rev-vdW-DF2 gives CdSn$_2$GeO$_4$ (Cm, monoclinic) an electron effective mass m* of 0.90 m_0.
PET-OMat-S (machine-learned potential) predicts that Zr2NbN3 (Cmcm) has an E$_{form}$ of -1.53 eV per atom.
GGA-PBEsol gives ordered AlAs$_{0.5}$Sb$_{0.5}$ (Pmn2$_1$, orthorhombic) (ε = -4.5% along [010], all other strain components zero) (remark: doubtful) a total (electronic + ionic) dielectric constant of 12.5.
RPBE gives TiO2 (Fd-3m) (-2.25% biaxial strain in the (110) plane) an average volume per atom of 24.8 Å3/atom. As measured, unstrained TiO2 (P42/mnm) has a volume of 10.39 Å³/atom (diffraction).
GGA-PBE gives HfTa2C2Si (P3m1) (+1.5% shear strain between [0001] and [1-100]) an average nearest-neighbour interatomic distance of 2.293 Å, a shortest Si–neighbor distance in the first coordination shell of 2.689 Å and a longest Si bond length in the first coordination shell of 2.872 Å.
PET-MAD-S 1.6 (machine-learned potential) predicts that B2 BeNi ((001)-plane biaxial strain: +1.6%, cell clamped out of plane) has a softest optical mode frequency at q = 0 (negative if unstable) of 470.3 1/cm.
PBE0 predicts that Na$_5$AgF$_6$ (sodium silver fluoride) (P2/m, monoclinic) (uniaxially strained by +2.4% along [100]) has a calculated E$_{gap}$ of 5.24 eV.
LDA gives MoReSe$_3$Te (P3m1, trigonal) (at 3 gigapascals) a net magnetization of 0.04 μB per atom.
RPBE+D3 gives SnGeC14 (P-4m2) (-0.5% biaxial strain in the (001) plane) a strain energy E$_s$ of 0.871 meV atom⁻¹ and an average in-plane stress (tensile positive) of -3.305 GPa.
MACE-MPA-0 (machine-learned potential) gives CdZnSn4O10 (Amm2) (+1% biaxial strain in the (010) plane) an average volume per atom of 14.2 Å3/atom.
GGA-PBE gives LaYCuO$_4$ (lanthanum yttrium copper oxide) (Aem2, orthorhombic) ((010) plane strained biaxially by -1.2%) a longest La bond length in the first coordination shell of 2.861 Å and a (010) out-of-plane strain of 1.141 %.
r²SCAN predicts that CoCd$_3$O$_4$ (cobalt cadmium oxide) (Pm, monoclinic) (remark: doubtful) has a density of states within about 0.4 eV of the Fermi energy of 0.192 states/eV per atom.
GGA-PBEsol predicts that cuprite (red copper oxide) ((001) plane strained biaxially by -1.2%) has an electron effective mass m* of 0.94 m_0. Measurements on unstrained Cu2O (cuprite, Pn-3m) find an electron mass of 0.99 m_e (polaron mass, uncorrected).
GGA-PBE predicts that a sheet of BiSbS3 has an ionization potential (IP) of 6.00 eV.
GGA-PBE predicts that LiPSe$_2$ (Cc, monoclinic) has a bulk modulus of 19 GPa.
LDA gives Sn$_2$Ge$_5$Pb (R3m, rhombohedral) an average volume per atom of 26.4 Å3/atom.